Calculated properties

At the PET-OMat-S+D3(BJ) (machine-learned potential) level, RuO4 [C2/c, no. 15] (P = 6 GPa) shows a mean atomic volume of 13 Å³/atom.

According to DFT (PBE), YNi2B2C [I4/mmm] has a near-Fermi-level density of states (DOS, window half-width ≈ 0.2 eV) of 0.493 states/eV per atom.

At the DFT (PBEsol) level, Ca4SnAs [I4mm, no. 107] shows a ΔEf of -0.7 eV atom⁻¹.

According to CHGNet 0.3.0 (machine-learned potential), SrZrO3 [Amm2, no. 38] has a lowest Γ-point phonon frequency excluding acoustic modes (imaginary reported as negative) of -90.65 1/cm.

At the DFT-LDA level, ordered ZnGe0.25Si0.75P2 [P-4, no. 81] shows a mean atomic volume of 19 Å³/atom.

At the DFT (PBEsol) level, α-cristobalite-like CO2 [P4_12_12, no. 92] shows a mean atomic volume of 8 Å³/atom. When CO2 (Pa-3) is measured, the volume is 14.82 Å³/atom (150 K, diffraction).

At the DFT (PBE) level, YScInN3 [Imm2, no. 44] (remark: doubtful: it includes the strain energy of another functional's geometry) shows a ΔEf of -1.1 eV atom⁻¹.

According to r2SCAN meta-GGA, ordered Cd0.2Zn0.8O [R3m, no. 160] has a mean atomic volume of 13 Å³/atom.

According to DFT-LDA, MoSeTe [P-6m2, no. 187] has a second-order elastic constant C13 of 17.82 GPa, a second-order elastic constant C33 of 69.56 GPa, a second-order elastic constant C44 of 26.94 GPa and a νH of 0.202.

At the rev-vdW-DF2 level, GeF2 [P2_12_12_1, no. 19] shows a theoretical direct gap Eg,dir of 4.395 eV.

According to DFT (PBE), MgCdZn2O4 [Pm] (+3.6% uniaxial strain along [010], other dimensions held) has a mean nearest-neighbor separation of 2.041 angstrom, a shortest Mg–neighbor distance in the first coordination shell of 1.983 angstrom and a d_max from Mg to its first coordination shell of 2.058 angstrom.

At the PBE+rVV10L level, ordered Hf0.5Ti0.5VO4 [Imm2, no. 44] (remark: doubtful: it includes the strain energy of another functional's geometry) shows a ΔEf of -2.8 eV atom⁻¹.

At the DFT-LDA level, TiSiO4 [P2, no. 3] (remark: doubtful) shows a hole conductivity effective mass (directional harmonic mean) of 2.109 m_e.

At the SCAN level, ordered Zr0.5Ti0.5PdSi2 [Pm, no. 6] (biaxial ε∥ = -1%, (100) plane) shows a near-Fermi-level density of states (DOS, window half-width ≈ 0.2 eV) of 0.280 states/eV per atom.

According to DFT (PBE), Pd3Ga [Pm-3m] has a unit cell dimension a of 3.921 angstrom, a ρ of 10.71 g cm⁻³ and a mean nearest-neighbor separation of 2.773 angstrom.

According to DFT-LDA, SnC7 [Cm, no. 8] has a near-Fermi-level density of states (DOS, window half-width ≈ 0.2 eV) of 0.216 states/eV per atom.